First-principles data

crystal & space group & case & functional & remark & result & observed \\
\hline
hexagonal HfWN$_2$ & P$\bar{6}$m2 & neutral N interstitial (N$_{i}$), 36-atom cell, from the pure elements & r2SCAN meta-GGA & - & formation energy 2.92 eV & - \\
rhombohedral Hg$_4$ZnS$_5$ & R3m & - & DFT (PBE) & - & unit-cell parameter a 4.151 Å; unit-cell edge length c 51.20 Å; crystallographic density D$_x$ 6.701 g/cc; mean distance to the closest neighbouring atom 2.515 Å; shortest interatomic distance 2.346 Å & - \\
In4Ga2Se5S & - & neutral Se vacancy (site 4 of 5) in a sheet, 36-atom cell & DFT (PBE) & doubtful & E$_{vac}$ − E$_{VBM}$ 5.67 eV & - \\
trigonal HfTe$_2$ & P$\bar{3}$m1 & 2D sheet, 4 layers & PBE+D3(BJ) & - & vacuum work function 4.76 eV & - \\
ZrGeO4 & I41/a & (001) surface, 10.7 Å film & DFT-LDA & - & E$_{vac}$ − E$_{VBM}$ 7.84 eV & - \\
body-centered cubic Au & - & - & EAM (force field) & - & C11 148.7 GPa; C12 156.6 GPa; C44 53.32 GPa & - \\
trigonal Ta$_2$C & P$\bar{3}$1m & - & DFT (PBEsol) & - & average DOS within approximately ±0.4 eV of the Fermi level 0.388 states/eV per atom & - \\
orthorhombic GeAsSe & Pnna & 2D sheet, 2 layers & PBEsol+D3(BJ) & - & E$_{vac}$ − E$_{CBM}$ 4.00 eV & - \\
tetragonal CoRuAl$_2$(110) slab & P4/mmm & 8.2 Å film & DFT (PBEsol) & - & surface energy per unit area 2.49 J/m2 & - \\
rhombohedral YScO$_3$(11$\bar{2}$0) slab & R3c & 5.5 Å film & DFT (PBEsol) & - & surface energy per unit area 1.28 J/m2 & - \\
CuPt-ordered InAlP$_2$ & - & substitutional Pb on the In site (Pb$_{In}$), 1 in 7 & DFT (PBE) & - & substitution energy 1.61 eV & - \\
1T-SnSSe & - & 2D sheet, 5 layers & HSE06@PBE & - & computed E$_{gap}$ 0.91 eV & SnSSe (alloy, P-3m1): band gap 1.59 eV (nanostructure, diffuse reflectance) \\
CdHfO3 & R3c & - & DFT-LDA & - & ΔE$_f$ -3.01 eV/atom & - \\
rutile (TiO$_2$) & - & - & DFT (PBE) & - & highest Γ-point phonon frequency of the simulation cell 770.0 cm-1 & - \\
hexagonal NaSnN & P6$_3$mc & - & HSE06 hybrid DFT & - & computed E$_{gap}$ 1.82 eV & - \\
Co2C & Pnnm & (100) surface, 8.6 Å film & PET-OMat-S (machine-learned potential) & - & surface energy per unit area 2.25 J/m2 & - \\
tetragonal GeSiO$_4$(100) slab & P$\bar{4}$2$_1$m & 8.6 Å film & PBE0@PBE & - & E$_{vac}$ − E$_{CBM}$ 4.55 eV & - \\
TaW & Cmmm & - & SevenNet-0 (machine-learned potential) & - & volume 17.1 Å3/atom & - \\
trigonal Ge$_3$Si$_3$N$_8$ & P31c & substitutional Al on the Ge site (Al$_{Ge}$), 1 in 6 & DFT (PBEsol) & - & substitution energy -0.67 eV & - \\
Ta & Im-3m & (110) surface, 7.0 Å film & CHGNet 0.3.0 (machine-learned potential) & - & surface energy per unit area 1.95 J/m2 & Ta (bcc, Im-3m): mean surface energy 2.9 J/m² (value for 0 K) \\
tetragonal Hf$_2$GaSb$_3$ & P$\bar{4}$m2 & substitutional Hg on the Ga site (Hg$_{Ga}$), 1 in 4 & DFT (PBEsol) & - & unit-cell parameter a 3.909 Å; unit-cell edge length c 8.569 Å; mean dopant-site bond length (CN = 8) 2.924 Å; ΔV/V (per-atom volumes) 1.365 % & - \\
Mg3Ru2 & P4132 & (001) surface, 5.2 Å film & DFT (PBEsol) & - & vacuum work function 3.95 eV & - \\
orthorhombic GaTaO$_4$(010) slab & Pmc2$_1$ & 5.0 Å film & DFT (PBE) & - & mean distance to the closest neighbouring atom 1.960 Å; height difference between the highest and lowest nuclei in the film 5.284 Å; shortest interatomic distance 1.930 Å & - \\
Ga2AlAs2Sb & Imm2 & neutral Al vacancy, 30-atom cell, from the pure elements & DFT-LDA & - & formation energy 2.47 eV & - \\
WMo & - & (001) film, about 9 Å thick ({110} on the underlying cubic axes), with Ru for the outermost Mo & r2SCAN meta-GGA & - & average DOS within approximately ±0.2 eV of the Fermi level 0.995 states/eV per atom & - \\
monoclinic SiP & C2/m & 2D sheet, 2 layers & rVV10 & - & energy of cleavage 0.38 J/m2 & - \\
monoclinic PbCd$_5$Se$_2$S$_3$Te & Cm & - & DFT (PBEsol) & - & average distance from Se to its 3 nearest neighbors 2.677 Å; average distance from S to its 3 nearest neighbors 2.556 Å & - \\
monoclinic GaAlNP(010) slab & Cm & 5.2 Å film & WC & - & E$_{vac}$ − E$_{VBM}$ 5.22 eV & - \\
monoclinic AlIn$_2$Ga$_3$P$_6$ & Cm & - & revPBE+D3(BJ) & - & m$_e$* 0.15 m_0 & - \\
monoclinic AlIn$_2$P$_2$As & Cm & - & DFT (PBE) & - & crystallographic density D$_x$ 4.311 g/cc; mean distance to the closest neighbouring atom 2.488 Å; unit-cell parameter a 21.57 Å; b 4.144 Å; unit-cell edge length c 7.194 Å; conventional-cell β 109.5 degrees & - \\
trigonal InGaNAs(11$\bar{2}$0) slab & P3m1 & 5.6 Å film & DFT (PBEsol) & - & surface energy per unit area 0.70 J/m2 & - \\
zinc-blende MgSe & F-43m & - & DFT (PBEsol) & - & volume 26.1 Å3/atom & - \\